{"compound": "rock-salt SrSe", "system": "based on the r²SCAN-rVV10 crystal structure", "method": "G₀W₀@PBE", "computed smallest direct gap [eV]": 4.42, "experiment": "smallest direct gap = 4.47 eV (NaCl type, single crystal, 2 K, direct gap at X point)"}
{"compound": "monoclinic Cu₆Sn₅", "method": "revPBE+D3", "polycrystalline shear modulus G [GPa]": 45.9, "Young's modulus of a randomly oriented polycrystal [GPa]": 119, "Poisson's ratio (polycrystalline average)": 0.300, "second-order elastic constant C11 [GPa]": 173, "second-order elastic constant C12 [GPa]": 68.5, "second-order elastic constant C13 [GPa]": 62.1, "experiment": "shear modulus = 32.68 GPa (293 K, from Young's modulus and Poisson's ratio measured in compression), Young's modulus = 85.56 GPa (293 K, static compression test), Poisson's ratio = 0.31 (ultrasonic pulse-echo)"}
{"compound": "RbTiO(AsO₄)", "space_group": "No. 33", "method": "DFT (PBE)", "heat of formation [eV per atom]": -2.13}
{"compound": "V2GeC", "space_group": "P63/mmc", "method": "rev-vdW-DF2", "remark": "the same as without the splitting, since it is a metal in rev-vdW-DF2", "highest zone-center phonon frequency with LO-TO splitting [1/cm]": 680}
{"compound": "NiWO4", "space_group": "P2/c", "method": "HSEsol", "total (electronic + ionic) dielectric constant": 14.3, "experiment": "static permittivity = 12.4 (powder, microwave Hakki-Coleman resonator)"}
{"compound": "paraelectric SbSI", "space_group": "Pnma", "system": "on the r2SCAN+rVV10 structure", "method": "r2SCAN+rVV10 with independent particles and HSE06's gap, at 589 nm", "index of refraction (n)": 3.63, "linear birefringence": 0.987, "experiment": "SbSI (phase not stated): refractive index = 3.2 (middle principal value)"}
{"compound": "CuSO₄·5H₂O", "space_group": "No. 2", "method": "DFT (PBE)", "mean atomic volume [Å3/atom]": 9.2, "experiment": "volume = 8.72 Å³/atom (diffraction)"}
{"compound": "CsSmCdSe₃", "space_group": "No. 63", "method": "HSE06 hybrid DFT", "unit cell dimension a [angstrom]": 4.346, "b lattice parameter [angstrom]": 16.233, "c-axis length [angstrom]": 11.324, "experiment": "a = 4.3, b = 15.779, c = 11.201 Å (153 K, diffraction, on the paper's own axes)"}